Q: What does r2SCAN give for hexagonal Hg2Er in P6/mmm, No. 191?
A: The shear modulus is 33.7 GPa, the Young's modulus is 88.4 GPa, the Poisson ratio is 0.31, the density is 13.6 g/cm³, the hydrostatic bulk modulus is 74.3 GPa and the universal anisotropy index is 0.31.

Q: What does r2SCAN give for Cu5Au5In2 in C2/m?
A: The states at the Fermi level is 0.28 per eV per atom.

Task: estimate the r2SCAN+rVV10 result for triclinic C12H12Cl4N10Zn in P-1, No. 2.
Answer: electrons per atom (filled shells, Zn 3d) 10, band centre from the valence band top (filled shells, Zn 3d) -4.47 eV, electrons per atom (filled shells, C 2p) 2.7, band centre from the valence band top (filled shells, C 2p) -5.12 eV, electrons per atom (filled shells, N 2p) 3.3 and band centre from the valence band top (filled shells, N 2p) -4.95 eV

Q: What does r2SCAN give for monoclinic Au6MnHf in C2/m, No. 12?
A: The energy of formation is -0.34 eV/atom.

Task: estimate the r2SCAN+rVV10 shifted to the HSE06 gap result for cubic Cs2NaCmBr6 in Fm-3m, No. 225.
Answer: onset of direct absorption at 10 per μm 6.33 eV, direct absorption at 589 nm 0.00 per μm and efficiency of an ideal solar cell 0.5 μm thick by direct absorption 0.0 %

Task: estimate the r2SCAN result for orthorhombic AlCuNi in Cmcm, No. 63.
Answer: mean Bader basin volume (Ni) 16.1 Å³, mean Bader basin volume (Cu) 13.0 Å³ and mean Bader basin volume (Al) 5.9 Å³

Q: What does r2SCAN give for rhombohedral Sc2Y in R-3m, No. 166?
A: The permittivity at 633 nm (ε1) is -2.2 and the permittivity at 633 nm (ε2) is 20.

Task: estimate the r2SCAN result for Hf6FePt2 in Amm2.
Answer: field gradient Vzz (Fe) 4.90 ×10²¹ V/m² and field gradient's asymmetry (Fe) 0.70

Task: estimate the r2SCAN result for orthorhombic Al2Pd5Si in Pbam, No. 55.
Answer: interband ε2 (0.5 eV) 101, interband ε2 (0.75 eV) 61, interband ε2 (1 eV) 39, interband ε2 (1.25 eV) 25, interband ε2 (1.5 eV) 14 and interband ε2 (2 eV) 12

Task: estimate the r2SCAN+rVV10 result for monoclinic Ba6AsTe2Cl3 in C2/m, No. 12.
Answer: electrons per atom (filled shells, Ba 5p) 5.9, band centre from the Fermi level (filled shells, Ba 5p) -14.88 eV, electrons per atom (filled shells, As 4s) 1.8, band centre from the Fermi level (filled shells, As 4s) -10.16 eV, electrons per atom (filled shells, As 4p) 5.0 and band centre from the Fermi level (filled shells, As 4p) -2.23 eV

Task: estimate the r2SCAN result for orthorhombic Hg2Sr in Imma, No. 74.
Answer: states at Fermi level with spin-orbit coupling 0.55 per eV per atom

Q: What does r2SCAN give for orthorhombic RhCo2Ti6 in Immm, No. 71?
A: The mean Bader charge (Ti) is 1.03 e, the mean Bader charge (Co) is -1.81 e and the mean Bader charge (Rh) is -2.54 e.

Task: estimate the r2SCAN result for ZrIn3 in Pm-3m.
Answer: states at the Fermi level per eV per atom of its element (Zr 4d) 0.84, states at the Fermi level per eV per atom of its element (In 5s) 0.12 and states at the Fermi level per eV per atom of its element (In 5p) 0.21

Q: What does r2SCAN give for Pd8Ge2Bi in C2/m?
A: The interband ε2 (0.5 eV) is 74, the interband ε2 (0.75 eV) is 40, the interband ε2 (1 eV) is 30, the interband ε2 (1.25 eV) is 23, the interband ε2 (1.5 eV) is 22 and the interband ε2 (2 eV) is 17.

Task: estimate the r2SCAN result for tetragonal ZnCoFe2N in P4/mmm, No. 123.
Answer: interband ε2 (3 eV) 12 and interband ε2 (5 eV) 7.7

Task: estimate the r2SCAN+rVV10 result for PtSe2 in Pbca.
Answer: shear modulus 19.5 GPa, Young's modulus 51.0 GPa, Poisson ratio 0.31, density 8.53 g/cm³, hydrostatic bulk modulus 30.4 GPa and universal anisotropy index 76
As measured, PtSe2 (P-3m1) has a density of 9.53 g/cm³.

Q: What does r2SCAN give for BaMg2AuGa in I4mm?
A: The wavelength (dip in reflectance) is 720 nm and the reflectance (dip in reflectance) is 61 %.

Q: What does r2SCAN give for the 121Sb Mössbauer spectrum of tetragonal Sc2La2CSb2 in I4/mmm, No. 139?
A: The isomer shift against InSb (Sb) is 1.55 mm/s, the quadrupole coupling (Sb) is -1.27 mm/s, the field gradient Vzz (Sb) is 2.90 ×10²¹ V/m² and the field gradient's asymmetry (Sb) is 0.00.

Task: estimate the r2SCAN shifted to the HSE06 gap result for rhombohedral tricalcium phosphate in R-3m, No. 166.
Answer: refractive index at long wavelengths 1.72, electronic permittivity 2.94, refractive index at 589 nm 1.73, birefringence at long wavelengths 0.016, birefringence at 589 nm 0.016 and Abbe number 71
Experiment gives it a refractive index of 1.701 (at 589 nm, in the basal plane, immersion method). Experiment gives Ca3(PO4)2 (α, P21/c) a size of the birefringence of 0.003.

Q: What does r2SCAN+rVV10 give for monoclinic PaLa2K3S6 in C2/m, No. 12?
A: The energy of formation is -2.03 eV/atom.

Q: What does r2SCAN give for tetragonal InTiSc2C in P4/mmm, No. 123?
A: The reflectance (450 nm) is 53 %, the reflectance (550 nm) is 53 %, the reflectance (633 nm) is 49 % and the reflectance (650 nm) is 49 %.

Task: estimate the r2SCAN result for orthorhombic IrRhLa in Imma, No. 74.
Answer: states at the Fermi level 0.41 per eV per atom

Task: estimate the r2SCAN + SOC result for C3H7NO2S in P21/c.
Answer: valence spin splitting 0.00 meV, valence spin splitting coefficient α 0.00 eV Å, conduction spin splitting 0.00 meV and conduction spin splitting coefficient α 0.00 eV Å

Q: What does r2SCAN give for orthorhombic Fe2KS3 in Cmcm, No. 63?
A: The mean field temperature is 1930 K, the Curie Weiss temperature is -1600 K, the magnon bandwidth is 287 meV and the fastest magnon speed is 97 km/s.